V11Co (Immm), (001) surface, 6.1 Å film | r2SCAN+rVV10 | work function 4.94 eV
orthorhombic WIrCo2 (#63), (110) slab, film thickness 9.1 Å | optB88-vdW | magnetic moment 0.36 μB/atom
zirconium diiodide (ZrI2), freestanding sheet | HISS (remark: doubtful: the step to a band edge, which was taken from another method's bands, may not hold here) | ionization potential 4.52 eV
chalcopyrite cadmium germanium arsenide, Te_Cd defect, substituted fraction x = 1/8 | DFT (r2SCAN) | lattice constant a 6.016 Å | lattice constant c 11.31 Å | mean distance from the doped site to its 4 nearest neighbours 2.968 Å | change in volume per atom 1.103 %
tetragonal Ba4PBiO (#107), (100) slab, film thickness 12.8 Å | DFT-PBEsol | work function 2.51 eV
rhombohedral MgLu2TiO6 (#148), (11-20) slab, film thickness 10.9 Å | DFT-PBEsol | surface energy 1.14 J/m2
Ta2NbB6 (P-31m), Zr substituting for Ta, 1 in 6 | PBEsol+DMFT | largest lasting moment of a d shell in the paramagnet 0.056 μB | largest instantaneous moment of a d shell 1.677 μB
triclinic Ba2LaRuO6 (#2) | BLYP (remark: not the ground state) | largest spin moment on one atom 1.888 μB [lab value: ordered moment = 1.96 μB (powder, for Ru, neutron diffraction)]
hexagonal Ta4SnC2P (#187), (11-20) slab, film thickness 6.5 Å | DFT-PBEsol | surface energy 2.57 J/m2
cubic NiAlGe (#216), (110) slab, film thickness 5.9 Å | HSEsol | calculated band gap 0.00 eV
monoclinic Cs4PtO4 (#12), (010) slab, film thickness 13.2 Å | DFT (r2SCAN) | calculated band gap 0.00 eV
2H-NbS2 (P63/mmc), Sc substituting for Nb, 25% Sc | rVV10 | density of states within about 0.4 eV of the Fermi level 0.724 states/eV per atom
Ag7In6 (R-3m), (10-11) surface, 9.6 Å film | r2SCAN+D4 | density of states within about 0.2 eV of the Fermi level 0.312 states/eV per atom
tetragonal Fe2B (I4/mcm), Ga substituting for Fe, 1 in 16 | MACE-MPA-0 (machine-learned potential) | substitution energy 0.74 eV
Zn3SSeTe (Imm2), (100) surface, 6.1 Å film | rVV10 | electron affinity 3.97 eV
tetragonal TaMoN (#129), (110) slab, film thickness 6.5 Å | DFT-PBEsol | density of states within about 0.2 eV of the Fermi level 0.548 states/eV per atom